Calculated properties

Within GW (G0W0 from r²SCAN), InCu2BTe4 (space group No. 82) is found to have a calculated band gap of 1.44 eV.
Within rev-vdW-DF2, Pd2PtSe6 (space group R-3) is found to have a density of states within about 0.4 eV of the Fermi level of 0.374 states/eV per atom.
wurtzite ZnSe (space group No. 186) was studied in GGA-PBEsol, where its mean lattice thermal conductivity at 300 K equals 17.32 W/(m K), its lattice thermal conductivity across the c axis at 300 K equals 17.12 W/(m K) and its mean lattice thermal conductivity at 300 K with a single isotope of each element equals 18.10 W/(m K). Experiment gives ZnSe (F-43m) a thermal conductivity of 18 W/(m K) (300 K, CVD material) and a thermal conductivity of 0.19 W/(cm K) (298 K).
Within r²SCAN, Cd4MgTe5 (space group No. 160) is found to have a hole mass (harmonic mean over directions) of 0.272 m_e.
R-Nb2O5 (space group C2/m) (-1% uniaxial strain along [010]) was studied in r²SCAN, where its static permittivity equals 20.2. Measurements on unstrained Nb2O5 (amorphous) find a static permittivity of 40.
Within r²SCAN, Cu2BaGeS4 (space group No. 152) (-0.8% biaxial strain in the (0001) plane) is found to have a volume of 21.4 Å³/atom. In experiments on unstrained Cu2BaGeS4 (P31), the volume is 21.65 Å³/atom (diffraction).
Zr4Lu (space group No. 87) was studied in HSEsol, where its calculated band gap equals 0.00 eV.
ZrTiGe2 (space group P2/m) was studied in r²SCAN, where its density of states within about 0.2 eV of the Fermi level equals 0.379 states/eV per atom, its mean Fermi velocity equals 3.910 10⁵ m/s, its Drude plasma energy (mean over directions) equals 3.855 eV and its resistivity times mean free path, ρλ (mean over directions) equals 18.36 10⁻¹⁶ Ω m².